First-principles data

| Crystal | Space group | Functional | Average volume per atom [A^3/atom] | expt. |
|---|---|---|---|---|
| CoNi₂Te₂ | C2 | r²SCAN | 17.9 | - |
| NiZnLa₂O₅ | P2/m | r²SCAN+U | 12.9 | - |
| Ni₈MnY₃ | R-3m | r²SCAN | 14.6 | - |
| SnAlCuSe₄ | I-4 | HSEsol | 24.4 | - |
| AlNiMnMg | F-43m | r²SCAN | 14.0 | - |
| KPaF6 | P-31c | r²SCAN | 20.0 | - |
| GaAl3 | R-3m | r²SCAN | 16.2 | - |
| BiCaK | P4/nmm | GGA-PBE | 41.6 | - |
| FeBa₂O₄ | C2/m | r²SCAN | 16.1 | - |
| MoScO₃ | R32 | r²SCAN+U | 11.9 | - |
| AlCoGd₂O₆ | P2₁/c | GGA-PBE | 10.7 | - |
| Pt₂La₅Te | I4/mcm | GGA-PBE | 30.2 | - |
| Cs4Co3O8 | P-4 | r²SCAN+U | 20.0 | - |
| CsBH4S4 | Cc | r²SCAN | 23.1 | - |
| V3O5 | Cmcm | GGA-PBE | 11.2 | V3O5 (C2/c): volume 10.17 Å³/atom (diffraction) |
| ZrLi₃N₂ | P-3m1 | r²SCAN | 8.9 | - |